[WC] half-Heusler PdScSb: calculated band gap = 0.29 eV [measured: band gap = 0.23 eV]